First-principles data

r²SCAN predicts that MnNi [P4/mmm] (on the lattice of MnPd) has a net magnetization of 0.00 μB/atom.
MS2 predicts that SrCaFeN2 [C2/m] has a net magnetization of 0.00 μB/atom.
PBEsol+SOC gives Fe2CuAlC [P4/mmm] a net magnetization of 0.21 μB/atom.
r²SCAN predicts that Ni2Mo3O8 [P63mc] (+2% biaxial strain in the (0001) plane) (remark: doubtful: this method may have relaxed the cell to another structure than the given one) has a net magnetization of 0.31 μB/atom.
GGA-PBEsol gives Mn2CoPt2Pd3 [Amm2] (at 5 GPa) a net magnetization of 1.28 μB/atom.
r²SCAN predicts that NpNi2 [R-3m] (uniaxial strain ε = +1% along [0001]) has a net magnetization of 0.00 μB/atom. As measured, unstrained NpNi2 (Fd-3m) has a saturation moment per atom of 0.4 μB.
GGA-PBEsol predicts that Ba2ReNiO6 [Fm-3m] has a net magnetization of 0.21 μB/atom. When it is measured, the saturation moment per atom is 0.1 μB.
GAM gives CoNi6Sb [P4/mmm] a net magnetization of 0.56 μB/atom.
HSE predicts that FeCo3Ni3 [Cm] has a net magnetization of 1.61 μB/atom.
r²SCAN gives MnRh5Au2 [I4/mmm] (remark: not the ground state) a net magnetization of 0.36 μB/atom.
HSE predicts that MgCdCoAs2O8 [P1] ((001) in-plane biaxial strain of +1.6%) has a net magnetization of 0.23 μB/atom.
DFT-LDA predicts that U2BiN2 [I4/mmm] ((001) in-plane biaxial strain of +0.8%) has a net magnetization of 0.60 μB/atom.
HISS predicts that KNp2S6 [Immm] has a net magnetization of 0.78 μB/atom.
vdW-DF-cx gives Sr4Ti4O11 [Amm2] a net magnetization of 0.08 μB/atom.
vdW-DF-cx gives Fe2MnPd [Fm-3m] (P = 20 GPa) a net magnetization of 1.64 μB/atom.
r²SCAN gives CaMn2O5 [Pmmn] a net magnetization of 0.00 μB/atom.
vdW-DF2 gives Fe2InSi [P4/mmm] a net magnetization of 0.38 μB/atom.
GGA-PBEsol predicts that CsFe2P2 [I4/mmm] (on the lattice of CsFe2As2) (remark: doubtful) has a net magnetization of 0.08 μB/atom.
GGA-PBEsol predicts that VW3O8 [Immm] (uniaxial strain ε = -2.4% along [001]) has a net magnetization of 0.06 μB/atom.
DFT-LDA predicts that Hf4NbCrN6 [Amm2] (remark: doubtful: the run may have ended in a false, metastable or unconverged electronic or spin state) has a net magnetization of 0.00 μB/atom.
DFT-LDA gives Ca2CoO3 [Immm] (on the lattice of Ca2MnO3) a net magnetization of 0.00 μB/atom.
AM05 gives Fe4Pt [I4/m] (120-degree spiral spin configuration) a net magnetization of 0.00 μB/atom.
GGA-PBEsol predicts that Na3CrCl6 [P-31c] has a net magnetization of 0.30 μB/atom.
GGA-PBEsol predicts that Fe2ZnSi [P4/mmm] has a net magnetization of 0.34 μB/atom.